With DFT (PBE), we obtain for TaVO5 (Pm) (at 6 GPa) a computed bandgap energy of 0.85 eV.
With HSE06@PBE, we obtain for α-LiFeO2-type LiInO2 (+1.2% biaxial strain in the (001) plane) a computed bandgap energy of 3.34 eV. Experimentally, unstrained LiInO2 (tetragonal, I41/amd) has a band gap of 4.0 eV (powder, UV-vis diffuse reflectance).
With r2SCAN0, we obtain for ordered ZnS0.25Se0.25Te0.5 (P-42m) a computed bandgap energy of 2.87 eV.
With DFT (r2SCAN), we obtain for B20 RuGe (P213) (at 3 GPa) a computed bandgap energy of 0.19 eV. Measurements on RuGe (B20 cubic, P213) at ambient pressure find a band gap of 0.15 eV (ceramic, electrical resistivity).
Calculations on strontium titanium oxide (SrTiO3) (P4mm) with revPBE yield a computed bandgap energy of 1.90 eV. Experiment gives SrTiO3 (Pm-3m) a band gap of 3.2 eV (298 K).
Calculations on Bi4PO4Cl (C2/m) with hybrid DFT (HSE06) yield a computed bandgap energy of 1.03 eV.
With GW (G₀W₀@PBE), we obtain for zinc-blende Si0.5Ge0.5 (+1.5% biaxial strain in the (001) plane, other dimensions held) a computed bandgap energy of 0.92 eV. In experiments on Si0.5Ge0.5 (alloy, amorphous), the optical gap is 1.45 eV (film, hydrogenated a-Si,Ge:H, about 50 at.% Ge, glow discharge, Tauc plot).
With HSE06@PBE, we obtain for GeHfO3 (I4/m) (at 0.5 GPa) a computed bandgap energy of 3.22 eV.